PBEsol run on kyanite (Al2SiO5), uniaxial [001] strain of +3% finished: volume per atom = 9.4 Å³/atom; vs experimental value: unstrained Al2SiO5 (P-1): volume = 9.13 Å³/atom (diffraction)
PW91 run on MgPdF4 [Cmmm, orthorhombic], +1% isotropic strain within the (010) plane finished: volume per atom = 13.1 Å³/atom
SCAN run on YAlN2 [P3m1] finished: hole eff. mass (directional harmonic avg.) = 1.969 m₀
MEAM (force field) run on Mg7Li [P-6m2, hexagonal], -1% isotropic strain within the (0001) plane finished: volume per atom = 22.5 Å³/atom
PET-OMat-S (machine-learned potential) run on Ti2CN [Pmm2, orthorhombic], uniaxial [010] strain of +0.8% finished: volume per atom = 10.3 Å³/atom
PBE run on TiTaRu2 [P4/mmm, tetragonal], with the lattice vectors of TiWRu2 finished: electronic density of states near the Fermi level (within about 0.2 eV) = 0.769 states/eV per atom, avg. Fermi velocity vF = 4.181 10⁵ m/s
LDA run on Fe4Co3Mn [Im-3m, cubic] (remark: doubtful: it includes the strain energy of another functional's geometry) finished: formation enthalpy = 0.10 eV/atom
r2SCAN run on Ta3SnS8, 2D form finished: electron work function = 5.23 eV